* PbSnSe2 (R-3m, No. 166), (11-20) surface, 4.3 Å thick film: revTPSS electron affinity (EA) 3.31 eV
* SnSSe (Cm, No. 8), two-dimensional (2D) nanosheet, number of layers: 1: PBE+D3 (remark: doubtful) electron affinity (EA) 5.20 eV
* bcc iron (Im-3m, No. 229): r2SCAN meta-GGA (remark: doubtful) Voigt–Reuss–Hill shear modulus 64.78 GPa, E_VRH 173.0 GPa, C11 223.1 GPa, C12 151.8 GPa, C44 96.51 GPa, VRH Poisson's ratio 0.336 [experimental value: shear modulus = 81.6 GPa (293 K), Young's modulus = 211.9 GPa (single crystal, resonant ultrasound at room temperature), C11 = 237 GPa (α, bcc, single crystal, 298 K), C12 = 135 GPa (bcc), C44 = 112 GPa (bcc, extrapolated to 0 K), Poisson's ratio = 0.29 (α, bcc)]
* WMoTe4 (P-6m2, No. 187), Ta dopant on a Mo site, sublattice concentration 1/4: vdW-DF-C09 (remark: doubtful: it includes the strain energy of another functional's geometry) energy of substitution -0.15 eV
* CdMnTi2O6 (Pc, No. 7), In dopant on a Cd site, sublattice concentration 1/4: DFT (PBEsol) (remark: not the ground state) a-axis length 5.191 Å, b-axis length 5.361 Å, c-axis lattice parameter 9.145 Å, average distance from the dopant site to its 8 nearest neighbors 2.347 Å, lattice volume change on a per-atom basis -0.659 %
* W2S3Se (Pmn21): DFT (PBE) computed largest gap near EF 0.879 eV, computed energy separation between the highest filled and lowest empty states 0.879 eV
* MnRh (Pm-3m): PET-OMat-S (machine-learned potential) cell volume per atom 13.9 Å³/atom [experimental value: volume = 14.20 Å³/atom (diffraction)]
* diiron boride (I4/mcm, No. 140): SevenNet-0 (machine-learned potential) cell volume per atom 9.0 Å³/atom [experimental value: volume = 9.24 Å³/atom (diffraction)]
* YScInN3, slab cut parallel to the (010) plane, slab thickness of about 7 Å, indexed in the ordered cell, Y atoms nearest the surface replaced with Bi: DFT-LDA ionization energy 4.04 eV
* Ti3VO8 (C2/m): DFT (PBEsol) maximum atom-resolved spin moment 0.659 μ_B
* SnGeO4 (Pnc2, No. 30): DFT (PBEsol) density 6.668 g/cm^3, mean nearest-neighbour distance 1.898 Å, a-axis length 5.016 Å, b-axis length 4.567 Å, c-axis lattice parameter 5.551 Å, mean interatomic distance between tin and its 6 nearest neighbouring atoms 2.056 Å
* Fe6PtNi (P4/mmm, No. 123), neutral Ni-on-Pt antisite, periodic cell with 32 atoms: DFT (PBEsol) (remark: doubtful: the result may have an error that comes from the set-up or the analysis) average outward relaxation of the first-neighbor shell around the defect -0.043 Å
* thallium indium disulfide-II, (11-20) surface, 7.7 Å thick film: DFT (PBEsol) surface energy γ 0.36 J/m²
* Mg4AlSb (R-3m, No. 166), (11-20) surface, 9.4 Å thick film: DFT-LDA (remark: doubtful) D(E) averaged from about 0.2 eV below to about 0.2 eV above EF 0.136 states/eV per atom
* CoAgAl2 (P4/mmm, No. 123): DFT-LDA D(E) averaged from about 0.2 eV below to about 0.2 eV above EF 0.464 states/eV per atom, mean Fermi velocity ⟨vF⟩ 5.066 10⁵ m/s, spin polarization near the Fermi level -4.08 %, maximum atom-resolved spin moment 0.365 μ_B
* copper diphosphide (P21/c, No. 14), neutral P-on-Cu antisite, periodic cell with 24 atoms: PBEsol+D4 computed energy separation between the highest filled and lowest empty states 0.000 eV
* B20 RhGe (P213), (001) surface, 7.3 Å film: DFT (PBE) D(E) averaged from about 0.2 eV below to about 0.2 eV above EF 0.606 states/eV per atom
* CsCNS (Pnma), (100) surface, 4.1 Å film: TPSS electron affinity (EA) 1.39 eV
* CdCoF4 (Cmmm, No. 65), (010) surface, 6.9 Å thick film: RPBE surface energy γ 0.38 J/m²
* 3R-niobium diselenide (R3m, No. 160), two-dimensional (2D) nanosheet, 4L: optB86b-vdW D(E) averaged from about 0.2 eV below to about 0.2 eV above EF 0.878 states/eV per atom
* In3GaSb4 (Cm), (010) surface, 6.9 Å film: PET-MAD-S 1.6 (machine-learned potential) surface energy γ 0.50 J/m²
* GeTiO3 (R-3, No. 148), two-dimensional (2D) nanosheet, number of layers: 1: r²SCAN+rVV10 thickness d from the bottommost to the topmost atom 4.083 Å, a-axis length 4.963 Å
* zinc metastannate (R32, No. 155), neutral vacancy on the Sn sublattice, 40-atom host supercell, chemical potentials taken from the elemental phases: PW91 (remark: doubtful: it includes the strain energy of another functional's geometry) formation enthalpy 9.21 eV
* GeHf3O8 (P-4m2): MACE-MPA-0 (machine-learned potential) ΔEf -3.03 eV/atom